{"compound": "Ba₂ZrSnO₆", "space_group": "I4/m, no. 87", "method": "PBEsol", "elastic stiffness c33 [GPa]": 297.5, "elastic stiffness c44 [GPa]": 87.77, "polycrystalline Poisson's ratio ν (Hill average)": 0.253, "vL (polycrystal) [km/s]": 6.490, "vt (polycrystal) [km/s]": 3.733, "ΘD (elastic) [K]": 508.5}
{"compound": "MgTiRhAl", "space_group": "F-43m", "method": "PBEsol", "average volume per atom [Å^3/atom]": 14.9}
{"compound": "InGaAlP₃", "space_group": "C222₁, no. 20", "method": "GW (G₀W₀@r2SCAN)", "calculated minimum direct energy gap [eV]": 2.242}
{"compound": "RuAl₇", "space_group": "Cmmm, no. 65", "method": "PBEsol", "DOS near EF (about ±0.2 eV) [states/eV per atom]": 0.467, "arithmetic mean of the Voigt and Reuss shear moduli [GPa]": 40.23, "Young's modulus E in the Hill approximation [GPa]": 108.2, "polycrystalline Poisson's ratio ν (Hill average)": 0.345, "vL (polycrystal) [km/s]": 6.516, "vt (polycrystal) [km/s]": 3.171}
{"compound": "Cd₄SSe₂Te", "space_group": "R3m, no. 160", "system": "lattice parameters set to Hg₄SSe₂Te values", "method": "PBEsol", "remark": "without LO-TO splitting", "highest phonon wavenumber at q = 0 (without LO–TO splitting) [1/cm]": 260}
{"compound": "LuPd", "space_group": "Pm3̄m, no. 221", "system": "lattice parameters set to ScPd values", "method": "BLYP", "DOS near EF (about ±0.2 eV) [states/eV per atom]": 0.529, "average Fermi velocity [10⁵ m/s]": 7.998}
{"compound": "InGa₃N₃Sb", "space_group": "P3m1, no. 156", "method": "HSE06", "remark": "without LO-TO splitting", "highest phonon wavenumber at q = 0 (without LO–TO splitting) [1/cm]": 703}
{"compound": "LaCaSi₄", "space_group": "I4̄m2, no. 119", "method": "HSE06", "remark": "doubtful: it includes the strain energy of another functional's geometry", "E_form [eV atom⁻¹]": -0.53}
{"compound": "rock-salt TiN", "space_group": "Fm-3m", "method": "GFN1-xTB (tight binding)", "remark": "without LO-TO splitting", "highest phonon wavenumber at q = 0 (without LO–TO splitting) [1/cm]": 286}
{"compound": "TiTaAu", "space_group": "P4/nmm, no. 129", "method": "SevenNet-0 (machine-learned potential)", "elastic stiffness c44 [GPa]": 33.37, "polycrystalline Poisson's ratio ν (Hill average)": 0.432, "vL (polycrystal) [km/s]": 3.711, "vt (polycrystal) [km/s]": 1.282, "ΘD (elastic) [K]": 166.9}
{"compound": "NbW₂Pd₃", "space_group": "P4/mmm, no. 123", "method": "r2SCAN", "E_form [eV atom⁻¹]": 0.00}
{"compound": "Ba2Zn2SiSn", "space_group": "P-6m2", "method": "PBEsol", "bulk modulus B0 [GPa]": 44}
{"compound": "CdRu₂Al₃", "space_group": "P4/mmm, no. 123", "method": "PBEsol", "calculated VBM–CBM gap [eV]": 0.00}
{"compound": "CsKCd₂SPo₂", "space_group": "Cm, no. 8", "method": "rev-vdW-DF2", "average volume per atom [Å^3/atom]": 37.5}
{"compound": "La₂Ni₂GeSi", "space_group": "P6̄m2, no. 187", "method": "HSE06", "DOS near EF (about ±0.2 eV) [states/eV per atom]": 0.633}
{"compound": "Cs₂BaCd₂Se₄", "space_group": "C2/m, no. 12", "system": "uniaxial ε_[100] = +3.6%, ε⊥ = 0", "method": "PET-OMAD-S (machine-learned potential)", "strain energy [meV per atom]": 5.431, "uniaxial stress σ (positive in tension) [GPa]": 1.347}
{"compound": "L12 NbIr₃", "system": "uniaxial strain ε = +2% along [111]", "method": "HSE06", "DOS near EF (about ±0.2 eV) [states/eV per atom]": 0.242, "average Fermi velocity [10⁵ m/s]": 8.095, "strain energy [meV per atom]": 11.80, "uniaxial stress σ (positive in tension) [GPa]": 12.71}
{"compound": "AuGaS₂", "space_group": "P4₂/m, no. 84", "method": "PBEsol", "ΘD (elastic) [K]": 117.0}
{"compound": "In₂NP", "space_group": "P3m1, no. 156", "method": "LDA", "E_form [eV atom⁻¹]": -0.04}
{"compound": "Ta₃C₂S", "space_group": "P6₃/mmc, no. 194", "method": "PBEsol", "DOS near EF (about ±0.4 eV) [states/eV per atom]": 0.330, "arithmetic mean of the Voigt and Reuss shear moduli [GPa]": 159.1, "Young's modulus E in the Hill approximation [GPa]": 400.1, "elastic stiffness c11 [GPa]": 468.4, "elastic stiffness c12 [GPa]": 169.0, "elastic stiffness c13 [GPa]": 200.2}
{"compound": "Ba₂TiFeO₆", "space_group": "Fm3̄m, no. 225", "method": "r2SCAN", "ρ [g/cm^3]": 6.291, "avg. NN distance rNN [angstrom]": 2.148, "a [angstrom]": 7.941, "⟨dNN⟩ (Ti site, 6-fold coordination) [angstrom]": 1.989}
{"compound": "palmierite-type strontium orthovanadate", "experimental value": "volume = 14.10 Å³/atom (diffraction)", "method": "PET-MAD-S 1.6 (machine-learned potential)", "average volume per atom [Å^3/atom]": 14.0}
{"compound": "scheelite calcium wolframate", "system": "uniaxial strain ε = -1% along [001]", "experimental value": "unstrained CaWO4 (I41/a): volume = 13.03 Å³/atom (diffraction)", "method": "r2SCAN", "average volume per atom [Å^3/atom]": 12.9}
{"compound": "Ba₄SeS₂Te", "space_group": "Pmmm, no. 47", "system": "uniaxial strain ε = +1% along [001]", "method": "r2SCAN", "lowest ω_opt(Γ) (< 0 if imaginary) [1/cm]": 39.97, "orientationally averaged electronic relative permittivity εr,∞": 4.727, "n_avg (long-wavelength limit, mean over directions)": 2.174}